First-principles data

| Compound | Symmetry | System | measured | Theory | Result |
|---|---|---|---|---|---|
| CaAl₂As₂O₇ | R32, no. 155 | - | - | G0W0 with spin-orbit coupling | calculated energy gap 7.0 eV |
| ZnZr₆N₄(130) surface | Cmcm, no. 63 | - | - | r²SCAN | surface energy σ 1.6 J/m^2 |
| Mo₃ReSb₄O₄F₃₆ | P1, no. 1 | - | - | r2SCAN+rVV10 | ρ 4.19 g/cm³; E_compound − E_competing phases 12 meV/atom; cohesive energy (E_coh) 4.17 eV/atom |
| Sr₂FeSbO₆ | C2/m, no. 12 | - | - | r2SCAN+rVV10 | CBM effective mass 5.16 mₑ |
| MnFe₁₄Si(010) surface | Cmmm, no. 65 | - | - | r²SCAN | surface energy σ 2.4 J/m^2 |
| Mg2Ge2As3P | C2 | (100) surface | - | r2SCAN+rVV10 | surface energy σ 0.9 J/m^2 |
| Y₁₅CrAu₁₆ | Fm3̄m, no. 225 | - | - | GGA-PBEsol | V/N 22 A^3/atom |
| CaPt2Zn2 | I4/mmm | - | - | r2SCAN+rVV10 | ρ 10.29 g/cm³; E_compound − E_competing phases 44 meV/atom; cohesive energy (E_coh) 4.30 eV/atom; N(EF) 0.30 per eV per atom |
| Zn7Ta8WO28 | P1 | - | - | r²SCAN | bulk elastic modulus 132 GPa |
| Ca3BN3 | P4/mmm | - | - | r²SCAN | net magnetization 0.0 μB per atom |
| Zr2Ti3Si4 | P21/c | (102) surface | - | r²SCAN | work function φ 4.0 eV |
| HgPb₇ | Fm3̄m, no. 225 | - | - | r2SCAN+rVV10 | calculated energy gap 0.0 eV |
| Pd₁₅VSe₃₂ | P1̄, no. 2 | - | - | r²SCAN | maximum local magnetic moment 2.30 μ_B; magnetisation μ0M 0.00 T; energy advantage of parallel spin alignment over the best alternative arrangement -1 meV per magnetic atom |
| Y2Ti2O5S2 | I4/mmm | - | band gap = 1.9 eV (Ruddlesden-Popper type layered perovskite, tetragonal, powder, UV-vis diffuse reflectance spectroscopy) | HSE | calculated Eg (direct) 1.97 eV; calculated band gap with SOC 1.92 eV |
| Gd2Os | P21/m | - | - | r2SCAN+rVV10 | net magnetization 4.9 μB per atom |
| Sc16AlGe15O56 | R-3m | - | - | r²SCAN | ρ 5.12 g/cm³; E_compound − E_competing phases 16 meV/atom; cohesive energy (E_coh) 6.03 eV/atom; N(EF) 0.22 per eV per atom |